First-principles data

Compound & Symmetry & System & measured & Method & Theoretical band gap [eV] \\
\hline
H3LiMg & R3c, no. 161 & (11-20) facet, 9.9 Å film & - & GGA-PBE & 3.04 \\
As2Ga6PSb3 & Cm, no. 8 & - & - & PBE+D3 & 0.00 \\
O2Ti & - & thin film exposing the (001) face, about 9 Å thick & - & HSE & 4.17 \\
CMo2 & P-3m1, no. 164 & (11-20) facet, 4.6 Å film & bulk CMo2 (phase not stated): band gap 0 eV (a metal, no gap) & GGA-PBE & 0.00 \\
ordered In0.5Al0.5N & Pna21, no. 33 & (100) facet, 8.6 Å film & In0.5Al0.5N (alloy, wurtzite, P63mc): optical gap 2.56 eV (film, sputtered on sapphire, degenerate n-type 10^20-10^21 cm-3, Burstein-Moss shifted) & HSE06@PBE & 2.07 \\
GaSe & P-6m2 & - & band gap 2.03 eV (300 K, quoted from Bube 1960) & HSE06@PBE & 1.49 \\
Cu2InO4Sc & C2/m, no. 12 & - & - & HSE & 2.64 \\
AlGaP3Tl & Imm2, no. 44 & - & - & HSE06@PBE & 1.42 \\